Calculated properties

formula  space group  case  functional  remark  result  measured
zincblende Al0.67Sc0.33N with 2.08% Y cation substitution  -  unstressed, disorder represented by a single Al31Sc16YN48 quasirandom cell  HSE06 on r²SCAN+rVV10 geometries  this method missed its lab check  computed band gap (counting any defect levels) 3.89 eV  -
AbA CaC AbA CaC AbA-stacked 5-layer WS2  -  stacking order: bottom → top, anions: uppercase  HSE06 on r²SCAN+rVV10 geometries  not checked against measurements  computed band gap 1.69 eV  -
zincblende AlN with 25% B cation substitution  -  unstressed, disorder represented by a single Al36B12N48 quasirandom cell  r²SCAN+rVV10  the same calculation in HSE06 missed its lab check  computed band gap (counting any defect levels) 3.66 eV  -
aluminum-doped ZrO2 in the polar Pca2_1 phase, Al on 6.25% of cation sites with compensating V_O on 1.56% of O sites  -  in-plane lattice fixed to the polar phase's (001) plane at -2% biaxial strain, most stable orientation of this phase, one Zr30Al2O63 special quasirandom structure  LDA  not checked against measurements  computed band gap (counting any defect levels) 3.59 eV  -
polar orthorhombic (Pca21) Hf0.5Zr0.5O2 with Sr on 3.12% of the cation sites and compensating vacancies on 1.56% of the O sites  -  (111) film at -3% biaxial strain, one quasi-random Zr16Hf15SrO63 cell  PBEsol  not checked against measurements  computed band gap (counting any defect levels) 3.62 eV  -
2D SnS (monolayer, SnS prototype)  -  -2% uniaxial armchair strain, no in-plane Poisson relaxation, optimization started from the polar phase  HSE06 on r²SCAN+rVV10 geometries  not checked against measurements  computed band gap 2.19 eV  -
lead hafnate  R3c, no. 161  -  r²SCAN+rVV10  this method missed its lab check  computed band gap 3.38 eV  PbHfO3 (perovskite, Pbam): band gap = 3.4 eV (optical measurement)
monoclinic (P21/c) ZrO2  -  clamped to the polar phase's (111) plane at +1% biaxial strain, in its own lowest orientation  HSE06 on r²SCAN+rVV10 geometries  not checked against measurements  computed band gap 5.55 eV  -
polar orthorhombic (Pca21) HfO2 with Ti on 9.38% of the cation sites  -  stress-free, one quasi-random Hf29Ti3O64 cell  PBEsol  not checked against measurements  computed band gap (counting any defect levels) 2.98 eV  -
antipolar orthorhombic (Pbca) HfO2 with Y on 6.25% of the cation sites and Nb on 6.25% of the cation sites  -  stress-free, one quasi-random Hf28Y2Nb2O64 cell  PBEsol  not checked against measurements  computed band gap (counting any defect levels) 3.18 eV  -
layered hexagonal Al0.67Sc0.33N doped with 8.33 cat% La, held flat  -  in-plane lattice fixed to that of wurtzite (0001) at -1% biaxial strain, one Al28Sc16La4N48 special quasirandom structure  HSE06 on r²SCAN+rVV10 geometries  this method missed its lab check  computed band gap (counting any defect levels) 2.17 eV  -
orthorhombic antipolar ZrO2 (space group No. 61, Pbca) containing uncompensated oxygen vacancies on 4.69% of the O sublattice  -  variable-cell relaxation to zero stress, Zr32O61 supercell  LDA  not checked against measurements  computed band gap (counting any defect levels) 0.93 eV  -